In experiments on unstrained SrO (Fm-3m), the band gap is 5.7 eV. Calculations on rock-salt SrO (Fm-3m) (+1.5% uniaxial strain along [001]) with SCAN yield a calculated band gap of 3.8 eV.